In the lab, BaDy2NiO5 (Immm) shows a volume of 13.75 Å³/atom (diffraction). We ran r²SCAN+U on BaDy2NiO5 in Immm and found that its mean atomic volume is 13.7 Å³/atom.
When KLi2P in Pmmn is calculated with Boltzmann equation in r²SCAN, the fractional contribution of intermode tunnelling to κph at T = 300 K from the phonon Boltzmann equation in r2SCAN is 5.00 %, the lattice thermal conductivity anisotropy ratio κ_max/κ_min at 300 K (BTE, r2SCAN) is 2.79, the lattice contribution to the thermal conductivity along the least conducting axis at 300 K, calculated by solving the BTE with the r²SCAN functional is 1.70 W/m·K, the average frequency-normalised phonon linewidth at 300 K (Boltzmann transport, r2SCAN) is 2.50 % and the κl,avg at T = 300 K (r²SCAN) is 3.03 W/m·K.
We ran r²SCAN, Reuss's bound at 300 K on Cs2Li2GeO4 in P-1 and found that its bulk modulus in the Reuss approximation at T = 300 K from the r2SCAN meta-GGA is 33.3 GPa.
When PrGaTe2 in P21/m is calculated with r2SCAN (remark: 4f moments left out), the magnetic moment is 0.00 μ_B/atom.
We ran r²SCAN+rVV10 on the (001) surface of Li2BeI4 in I-42m and found that its surface energy γ is 0.25 J m⁻².
We ran r2SCAN on Tb3ThN4 in Cmmm and found that its formation energy is -1.90 eV/atom.
We ran r2SCAN on Sc2V4O9 in P-3c1 and found that its formation energy is -3.01 eV/atom.
We ran r2SCAN on SrTi(BO3)2 in R-3 and found that its aa component of the lattice thermal conductivity tensor at 300 K (BTE with r2SCAN force constants) is 6.58 W/m·K, its κ_lat,b (300 K, BTE, r2SCAN) is 6.58 W/m·K, its c-axis κ_lat at 300 K from first-principles Boltzmann transport (r²SCAN) is 3.41 W/m·K, its Λ at κ_cum/κL = 0.5 (r2SCAN phonon BTE, 300 K) is 19.9 nm, its average lattice thermal conductivity κL at 300 K without isotope scattering (Boltzmann transport equation, r2SCAN) is 5.58 W/m·K and its Γ_4ph/Γ_total of heat-carrying phonons at 300 K (r2SCAN, BTE) is 7.3 %.